Calculated properties

Calculations on Ti<sub>4</sub>Ta<sub>3</sub>VC<sub>8</sub> in C2/m, no. 12 (-1.2% uniaxial strain along [001]) with r²SCAN yield an average volume per atom of 10.3 A^3/atom. Calculations on B<sub>2</sub>NP in R3m, no. 160 (+1.5% biaxial strain in the (0001) plane) with GFN1-xTB (tight binding) yield an average volume per atom of 9.2 A^3/atom. With PBE+U, we obtain for AgMn<sub>3</sub>O<sub>2</sub>F<sub>6</sub> in P2<sub>1</sub>/c, no. 14 an average volume per atom of 13.1 A^3/atom. With MACE-MPA-0 (machine-learned potential), we obtain for SrMgO<sub>2</sub> in P4/mmm, no. 123 an average volume per atom of 14.4 A^3/atom. With LDA, we obtain for Sn<sub>4</sub>S<sub>7</sub>Se in Cm, no. 8 an average volume per atom of 21.9 A^3/atom. Calculations on nantokite (CuCl) (+1% uniaxial strain along [001]) with GGA-PBEsol yield an average volume per atom of 18.6 A^3/atom. Experimentally, unstrained CuCl (F-43m) has a volume of 19.90 Å³/atom (diffraction). With MACE-MPA-0+D3(BJ) (machine-learned potential), we obtain for ZrSnO<sub>4</sub> in C2, no. 5 (+1% biaxial strain in the (001) plane) an average volume per atom of 23.4 A^3/atom. With PET-OMat-S+D3(BJ) (machine-learned potential), we obtain for beta-Ge<sub>3</sub>N<sub>4</sub> (+0.8% uniaxial strain along [0001]) an average volume per atom of 12.6 A^3/atom.